Within DFT-r2SCAN, hexagonal AlFe₃NbTi in P6₃mc is found to have a theoretical density of 6.80 g cm⁻³, an energy relative to competing phases of 12 meV atom⁻¹, an E_coh of 5.03 eV per atom and an electronic density of states at the Fermi level N(EF) of 0.42 per eV per atom. orthorhombic TaUCsO₆ in Imma (temperature: 1200) was studied in PET-OMat corrected by r2SCAN, by heating in classical dynamics, where its onset temperature of the first change in average crystal symmetry in MD heating runs using a DFT-corrected machine-learning potential equals 188 K. orthorhombic MgSiTe₃ in Pcca was studied in r2SCAN+rVV10, where its E_form equals -0.42 eV per atom. Experimentally, CaSO4 (anhydrite, Cmcm) has a formation enthalpy of -342.4 kcal/mol (298 K). Within DFT-r2SCAN, tetragonal CaSO₄ in I4₁/a is found to have an E_form of -2.34 eV per atom. orthorhombic NbEuB₄ in Cmmm was studied in DFT-r2SCAN, where its bulk modulus K equals 182 GPa. Within DFT-r2SCAN, tetragonal Fe₄YGe₂ in P4₂/mnm (no spin) is found to have a theoretical density of 7.94 g cm⁻³, an E_coh of 4.28 eV per atom and an electronic density of states at the Fermi level N(EF) of 1.652 per eV per atom. Within DFT-PBE, cubic TmP in Fm3̄m (remark: 4f moments left out) is found to have a net magnetization of 0.00 Bohr magnetons per atom. cubic Au₃Lu₃Sb₄ in I4̄3d was studied in r2SCAN+rVV10, where its atomic volume equals 23.1 Å^3/atom. Within DFT-HSE06, Na2RaAs2 in I4/mmm is found to have an atomic volume of 28.1 Å^3/atom. Experimentally, Ni13Tb3B2 (P6/mmm) has a volume of 12.86 Å³/atom (diffraction). hexagonal Ni₁₃Tb₃B₂ in P6/mmm was studied in DFT-PBE, where its atomic volume equals 12.9 Å^3/atom. CsLiMoP2 in I-4m2 was studied in DFT-r2SCAN, where its atomic volume equals 24.3 Å^3/atom. Within r2SCAN+rVV10, orthorhombic LiCsS in Cmce is found to have a net magnetization of 0.00 Bohr magnetons per atom. triclinic ordered Cs₀.₅Li₀.₅HgBr₃ in P1̄ was studied in r2SCAN+rVV10, where its net magnetization equals 0.00 Bohr magnetons per atom. Within DFT-r2SCAN, BaSrPI in R-3m is found to have an atomic volume of 37.7 Å^3/atom. Experimentally, Mn2O3 (Pbca) has an ordered moment of 3.1 μB (for Mn, 2 K, neutron powder diffraction). Within r2SCAN+U, Mn2O3 in Cc is found to have a maximum atomic magnetic moment μ_max of 3.46 μB, a net magnetization of 1.80 T and an energy of the lowest non-ferromagnetic order relative to the ferromagnetic state of 10 meV per magnetic atom. Within DFT-r2SCAN, rhombohedral PtRuZr₂Sb₂ in R3m is found to have a computed band gap of 1.49 eV. When Sc2O3 (Ia-3) is measured, the cohesive energy is 7.03 eV per atom (with the zero-point motion left in, extrapolated to 0 K, from enthalpies of formation and atomisation). When Sc2O3 (cubic, Ia-3) is measured, the density is 3860 kg/m³. Within DFT-PBE, monoclinic Sc₂O₃ in C2/c (no spin) is found to have a theoretical density of 3.58 g cm⁻³ and an E_coh of 6.97 eV per atom. Within DFT-r2SCAN, cubic PbYb₃B in Pm3̄m is found to have a theoretical density of 9.75 g cm⁻³, an energy relative to competing phases of 221 meV atom⁻¹, an E_coh of 3.33 eV per atom and an electronic density of states at the Fermi level N(EF) of 1.84 per eV per atom. Experiment gives RbCoO2 (orthorhombic, Pbca) a density of 4.46 g/cm³ (powder, directly measured, not X-ray density). RbCoO2 in Pna21 was studied in r2SCAN+U, where its theoretical density equals 4.44 g cm⁻³ and its energy relative to competing phases equals 7 meV atom⁻¹. Be5CP2 in I-4m2 was studied in r2SCAN+rVV10, where its E_form equals -0.18 eV per atom. Within r2SCAN+rVV10, orthorhombic BiTlOF₂ in Pnma is found to have a net magnetization of 0.00 Bohr magnetons per atom. Within r2SCAN+U, monoclinic V₃Mg₅O₈ in P2 is found to have a theoretical density of 4.36 g cm⁻³ and an energy relative to competing phases of 2 meV atom⁻¹. Within DFT-r2SCAN, cubic PbMgCa in F4̄3m is found to have an atomic volume of 31.0 Å^3/atom. Within DFT-r2SCAN, monoclinic AlZnNi₃La in P2/m is found to have a net magnetization of 0.00 Bohr magnetons per atom. Within DFT-PBE, HgF2 in Pnma is found to have a net magnetization of 0.00 Bohr magnetons per atom. Within DFT-r2SCAN, monoclinic Ba₂TlSbO₆ in C2/m is found to have a mass loss as O₂ in the first decomposition step of 2.3 %. Within r2SCAN+rVV10, orthorhombic Y₂RbSbS₅ in Fmmm is found to have an atomic volume of 27.0 Å^3/atom. Within DFT-r2SCAN, Pb2ThO4 in I4/mmm is found to have a theoretical density of 9.16 g cm⁻³ and an E_coh of 5.75 eV per atom. Within r2SCAN+D4, orthorhombic CNSeI in Pnma is found to have a net magnetization of 0.00 Bohr magnetons per atom. orthorhombic WEuB₄ in Cmmm was studied in DFT-r2SCAN, where its atomic volume equals 10.9 Å^3/atom. Within r2SCAN+rVV10, stannite-type CdCu₂GeTe₄ is found to have an atomic volume of 28.2 Å^3/atom. tetragonal CuRuK₂As₂ in P4̄m2 was studied in DFT-r2SCAN, where its atomic volume equals 22.9 Å^3/atom.